Hf2 Mo1 N4 Zr1 (space group P3m1), at 2.5 GPa by PBEsol -> atomic volume 11.3 Å³/atom
MgGeN2 (space group P3m1), at 2 GPa by HSE06@PBE -> calculated minimum direct band gap 1.555 eV [measured: MgGeN2 (Pna21): band gap = 4.28 eV (film, optical transmittance)]
Si2 Ti1 Zr1 (space group Pmmm) by PBE -> formation energy -0.52 eV/atom
Ba3 O7 V2 (space group I4/mmm) by SevenNet-0 (machine-learned potential) (remark: without LO-TO splitting) -> highest Γ-point phonon frequency 574 cm^-1
cubic SrTiO3 (space group Pm-3m), -1.5% uniaxial strain along [001] by PBEsol (remark: without LO-TO splitting) -> highest Γ-point phonon frequency 565 cm^-1 [measured: unstrained SrTiO3 (cubic perovskite, Pm-3m): highest zone-centre phonon = 544 cm⁻¹ (single crystal, 300 K, infrared ellipsometry)]
Co1 Te2 Zn1 (space group R-3m) by MACE-MPA-0 (machine-learned potential) -> GH 24.62 GPa, Young's modulus (Voigt–Reuss–Hill average) 65.08 GPa, elastic tensor component C11 102.0 GPa, elastic tensor component C12 40.05 GPa, elastic tensor component C13 46.24 GPa, elastic tensor component C33 80.17 GPa
O6 Sr2 Ti1 Zr1 (space group Amm2) by rigid-ion Morse (force field) (remark: doubtful) -> lowest zone-center optical phonon frequency (negative if imaginary) 93.25 cm^-1
AgLiTaNbO6 (space group R3) by MACE-MPA-0 (machine-learned potential) -> elastic tensor component C44 39.86 GPa, Poisson's ratio νH in the Hill approximation 0.290, isotropic aggregate VP 5.014 km/s, vt (polycrystal) 2.725 km/s, θD from the mean sound velocity 394.9 K
S2 Se1 Sn4 Te1 (space group Pm) by rVV10 -> B0 28 GPa
WMo (space group Cmmm), -3% biaxial strain in the (001) plane by EAM (force field) -> strain-induced change in total energy 49.42 meV/atom, average in-plane stress (tensile positive) -17.51 GPa
Cl6 Li2 Sn1 (space group Fm-3m) by PBEsol -> atomic volume 25.0 Å³/atom
CsCl-type RhAl by PBEsol -> atomic volume 13.3 Å³/atom
N2 Nb1 Ta1 (space group P-6) by PET-OMat-S (machine-learned potential) -> elastic tensor component C44 182.9 GPa, Poisson's ratio νH in the Hill approximation 0.259, isotropic aggregate VP 6.956 km/s, vt (polycrystal) 3.969 km/s, θD from the mean sound velocity 578.6 K
Co2 O9 Te3 (space group P63/m) by r2SCAN -> maximum site-projected spin moment 3.040 μ_B
S1 Se1 Zr1 (space group C2/m), on the lattice of SnSSe by r²SCAN+D3(BJ) (remark: doubtful) -> electron band mass 0.58 m0
Ba1 Ge1 Ni2 Si1 (space group I4mm) by PET-OMat-S (machine-learned potential) -> formation energy -0.47 eV/atom
Ge1 Ni4 Si1 (space group Pmc21) by PBEsol -> calculated bandgap 0.00 eV
Al1 As6 Ga3 In2 (space group P3m1), -0.5% biaxial strain in the (0001) plane by PBEsol -> atomic volume 24.4 Å³/atom
Nb3 P4 Ta1 (space group P3m1) by PBE (remark: doubtful) -> mean density of states in a window of roughly ±0.2 eV centred on EF 0.417 states/eV per atom
HfSSe (space group P2/m) by HSE06 -> calculated minimum direct band gap 1.464 eV
In2 O3 (space group P-3m1) by vdW-DF-C09 -> calculated minimum direct band gap 0.558 eV [measured: In2 O3 (Ia-3): optical gap = 3.7 eV]
SrGaAl2Si (space group P-3m1), -2% uniaxial strain along [1-100] by RPBE -> calculated bandgap 0.00 eV
Al5 As4 Ga1 Sb2 (space group P1), -1% biaxial strain in the (100) plane by PBE -> atomic volume 25.3 Å³/atom
Ge1 O8 Si1 Sn2 (space group Cmmm), -2% uniaxial strain along [010] by PBEsol -> direction-averaged hole mass mh (harmonic mean) 1.319 m0, strain-induced change in total energy 6.323 meV/atom, uniaxial stress σ (positive in tension) -9.533 GPa
Mn1 Pd1 Te2 (space group P-3m1) by PBEsol -> atomic volume 21.0 Å³/atom
As1 Ga2 P1 (space group P3m1), P3m1 order with 17% unlike pairs by PBEsol -> atomic volume 21.3 Å³/atom
Li3Pb (space group Fm-3m), on the lattice of Li3Ga by MACE-MPA-0 (machine-learned potential) -> isotropic aggregate VP 3.269 km/s, vt (polycrystal) 1.851 km/s, θD from the mean sound velocity 241.9 K
Ce1 Ru2 Si2 (space group I4/mmm) by PBEsol -> unit-cell parameter a 4.154 angstrom, c-axis lattice parameter 9.592 angstrom, ρ_calc 7.993 g/cc, average nearest-neighbor distance ⟨dNN⟩ 2.530 angstrom [measured: a = 4.185, c = 9.794 Å (diffraction)]
Al2 Ga1 N3 (space group P3m1), +3% biaxial strain in the (0001) plane by CHGNet 0.3.0 (machine-learned potential) -> atomic volume 11.4 Å³/atom
Sr2HfTiO6 (space group Pmm2) by SCAN (remark: doubtful: it includes the strain energy of another functional's geometry) -> formation energy -3.62 eV/atom
MgPbS2 (space group P4/mmm) by PBEsol -> unit-cell parameter a 3.979 angstrom, c-axis lattice parameter 5.614 angstrom, ρ_calc 5.524 g/cc, average nearest-neighbor distance ⟨dNN⟩ 2.807 angstrom
C2 K2 Pt1 (space group P-3m1) by SevenNet-0 (machine-learned potential) -> B0 31 GPa